| Crystal | Space group | System | Method | Remark | Result | experiment |
|---|---|---|---|---|---|---|
| orthorhombic CsAgCl2 | - | (001) face, 11.1 Å thick | PBEsol | - | ionization potential 5.45 eV | - |
| Ti3AgS6 | R-3 | (11-20) face, 11.7 Å thick | PET-MAD-S 1.6 (machine-learned potential) | - | surface energy 0.50 J/m2 | - |
| Mg2Sc2Ag3Zn | P-4m2 | - | r²SCAN+SOC | - | density of states within about 0.4 eV of the Fermi level 0.545 states/eV per atom | - |
| SrNiCu2 | R-3m | (11-20) face, 8.2 Å thick | HSE06 | doubtful: it includes the strain energy of another functional's geometry | surface energy 1.00 J/m2 | - |
| NaO | C2/m | - | SevenNet-0+D3(BJ) (machine-learned potential) | - | volume 13.7 Å³/atom | NaO (P-62m): volume = 12.40 Å³/atom (diffraction) |
| In4Si | P-1 | - | HISS | - | density of states within about 0.4 eV of the Fermi level 0.351 states/eV per atom | - |
| HfZrCSi | P4/mmm | (110) face, 7.5 Å thick | MS-B86bl | - | density of states within about 0.2 eV of the Fermi level 0.265 states/eV per atom | - |
| LaPtAs | P63/mmc | aluminum atom occupying a platinum lattice site, 1 of 8 replaced | HISS | - | density of states within about 0.4 eV of the Fermi level 0.357 states/eV per atom | - |
| Ca4RhAg3 | R-3m | (10-10) face, 5.8 Å thick | HSE06 | - | calculated band gap 0.00 eV | - |
| CrMo2CN2 | P-6m2 | (11-20) face, 5.6 Å thick | PBEsol | - | density of states within about 0.2 eV of the Fermi level 0.561 states/eV per atom | - |
| FrCrSe2 | R-3m | - | LAK | - | magnetic moment 0.75 μB/atom | - |
| Cd2ZnS2Se | P1 | In substituting for Cd (site 4 of 4), 1 in 8 | r2SCAN | - | lattice constant a 4.080 Å; lattice constant b 7.119 Å; lattice constant c 11.02 Å; mean distance from the doped site to its 4 nearest neighbours 2.661 Å; change in volume per atom 1.307 % | - |
| MgGa2SnO6 | P-3m1 | - | HSE06 | - | calculated widest gap near the Fermi level 1.979 eV; calculated gap between filled and empty levels 1.979 eV | - |
| VCu2 | P6/mmm | (11-20) face, 8.3 Å thick | r2SCAN | - | calculated band gap 0.00 eV | - |
| Sr2Pb | Pnma | (001) face, 10.1 Å thick | r2SCAN | - | ionization potential 2.64 eV | - |
| VAl5 | P6322 | - | PBEsol+DMFT | - | largest lasting moment of a d shell in the paramagnet 0.712 μB; largest instantaneous moment of a d shell 2.049 μB; mass enhancement of the quasiparticles 1.492 | - |
| MnCoGa | I4mm | (100) surface, 7.4 Å film | r2SCAN | - | work function 3.83 eV | - |
| Co3NiO8 | R-3m | sheet, 2 layers | r²SCAN+rVV10 | - | mean distance to the nearest neighbour 1.850 Å; height between the outermost atoms 6.245 Å; mean spacing of the layers 4.369 Å | - |
| Ba6PN2 | C2/m | - | HSE06 | - | calculated band gap 0.00 eV | - |
| ZnHfO3 | R-3 | - | PBEsol | - | static dielectric constant 19.9 | - |
| TaNbW2Se8 | P3m1 | molybdenum atom occupying a tungsten lattice site (site 2 of 2), 1 of 8 replaced | LDA | doubtful: the cells may differ in a second way, such as a distortion that only some of them made, so their differences needn't come from the stated change | density of states within about 0.4 eV of the Fermi level 0.386 states/eV per atom | - |
| AgVF6 | C2/m | (100) surface, 11.8 Å film | HSEsol+SOC | - | electron affinity 6.47 eV | - |
| Sn3Ge3Si | P1 | neutral Ge vacancy (site 1 of 6), 42-atom cell, from the pure elements | PBEsol | - | formation energy 1.55 eV | - |
| double perovskite Ba2YOsO6 | - | - | r2SCAN | not the ground state; doubtful: differences from other cells or methods may come from unequal k-meshes, smearings or other settings | largest spin moment on one atom 1.379 μB | ordered moment = 1.65 μB (cubic ordered double perovskite, for Os, 3.5 K, magnetic neutron powder diffraction) |